Within DFT (PBEsol), C4NbTa2Ti in P4/mmm is found to have an elastic constant C44 of 184.6 GPa, a Poisson's ratio (Hill average) of 0.217, a longitudinal speed of sound in a polycrystal of 7.618 km/s, a transverse speed of sound in a polycrystal of 4.577 km/s and an elastic Debye temperature of 683.4 K.
Within DFT (r2SCAN), SnCdZnO3 in P-3m1 is found to have a density of 7.414 g/cm³, a mean distance to the nearest neighbour of 2.295 Å, a lattice constant a of 3.269 Å, a lattice constant c of 16.67 Å and a mean distance from the Sn site to its 6 nearest neighbours of 2.509 Å.
Within BEEF-vdW, Al2GaO7P in Cm is found to have an energy of formation of -2.57 eV/atom.
lanthanum scandate (LaScO3) in R-3 (using the LaYO3 cell parameters) was studied in DFT (r2SCAN), where its mean distance to the nearest neighbour equals 2.256 Å and its mean distance from the Sc site to its 6 nearest neighbours equals 2.228 Å.
MnW3 in Cmmm was studied in r2SCAN+SOC, where its calculated band gap equals 0.00 eV.
H2SeSr2 in I4/mmm ([110]–[001] shear strain: +6.75%) was studied in DFT (r2SCAN), where its static permittivity equals 12.8.
Si11Sn in P3m1 was studied in DFT (PBEsol), where its lowest optical phonon at the zone centre (negative if imaginary) equals 48.29 cm⁻¹.
Within DFT (PBEsol), Cu2HgIn2Se5 in Cm is found to have a shear modulus (Hill average) of 20.44 GPa, a Young's modulus (Hill average) of 55.07 GPa, a highest zone-centre vibration of the computed cell of 219.5 cm⁻¹, a Poisson's ratio (Hill average) of 0.347, a longitudinal speed of sound in a polycrystal of 3.716 km/s and a transverse speed of sound in a polycrystal of 1.796 km/s.
Within DFT (PBEsol), MgPt2Sb2Y in P-4m2 is found to have a longitudinal speed of sound in a polycrystal of 4.217 km/s, a transverse speed of sound in a polycrystal of 2.221 km/s and an elastic Debye temperature of 263.6 K.
Within DFT (r2SCAN), CuNi4Rh3 in P4/mmm (using the Rh3CuAl4 cell parameters) is found to have a net moment of 0.86 μB/atom.
Within DFT (PBEsol), BeHgS2 in I-42d is found to have a bulk modulus of 77 GPa.
Within DFT (PBEsol), ordered In0.2Al0.8N in Imm2 (ε_biax = -3% in the (001) plane) is found to have a lowest optical phonon at the zone centre (negative if imaginary) of 105.7 cm⁻¹, a mean lattice thermal conductivity at 300 K of 85.76 W/(m K) and a mean lattice thermal conductivity at 300 K with a single isotope of each element of 86.10 W/(m K).
Within DFT (r2SCAN), layered hexagonal MgMoN2 (at a pressure of 6 GPa) is found to have a lattice constant a of 2.891 Å, a lattice constant c of 10.44 Å, a density of 6.518 g/cm³, a mean distance to the nearest neighbour of 2.114 Å, a shortest distance from Mo to its first shell of neighbours of 2.109 Å and a longest distance from Mo to its first shell of neighbours of 2.109 Å. In experiments on MgMoN2 (P63/mmc) at ambient pressure, a = 2.924 Å (powder XRD).
α-tellurium dioxide ((110) biaxial strain, ε_∥ = -3%, ε_⊥ = 0) was studied in SevenNet-l3i5 (machine-learned potential), where its energy relative to the unstrained cell equals 10.32 meV/atom and its mean in-plane stress, positive in tension equals -3.911 GPa.
Within DFT (PBEsol), In3Sn in Pm-3m is found to have an energy of formation of 0.00 eV/atom.
Within DD-r2SCANH, FrInO2 in I-42d (-2% uniaxial strain along [100]) is found to have a calculated band gap of 4.36 eV.
Within Stillinger-Weber (force field), CdSe in R3m (-1% uniaxial strain along [1-100]) is found to have a volume of 27.5 Å³/atom. Experiment gives unstrained CdSe (P63mc) a volume of 28.05 Å³/atom (diffraction).
Within HSE06+D3(BJ), C2CdN2S2 in P21/c (remark: without LO-TO splitting) is found to have a top optical phonon of 2236 cm-1.
Within GW (G0W0@r2SCAN), ordered Sn0.5Si0.5O2 in Cmmm (ε_biax = -1.5% in the (001) plane) is found to have a calculated smallest direct gap of 4.982 eV.
Within PBEsol+SOC, Ru2Si3 in I4/mmm is found to have a density of states within about 0.2 eV of the Fermi level of 0.759 states/eV per atom, a largest spin moment on one atom of 0.328 μB and a largest orbital moment on one atom, in size of 0.009 μB.
AgGa2LiSe4 in I-4 was studied in DFT (r2SCAN), where its static permittivity equals 9.1.
Within DFT (r2SCAN), CdO2Sr2Te2Zn in Cm is found to have a hole mass (harmonic mean over directions) of 0.414 m_e, a highest zone-centre vibration of the computed cell of 496.6 cm⁻¹ and an energy of mixing from SrZnOTe and SrCdOTe in the Cmc21 structure of -6.752 meV/atom.
Within hybrid DFT (HSE06), stannite copper zinc germanium selenide in I-42m ([001]–[100] shear strain: +5.4%) is found to have a calculated smallest direct gap of 0.851 eV, an energy relative to the unstrained cell of 8.340 meV/atom and a shear stress of 2.194 GPa. As measured, unstrained Cu2ZnGeSe4 (I-4) has a band gap of 1.38 eV (powder, diffuse reflectance).
B2 MnPd in Pm-3m (+3.6% shear strain between [110] and [001]) was studied in DFT (r2SCAN) (remark: not the ground state), where its net moment equals 2.29 μB/atom.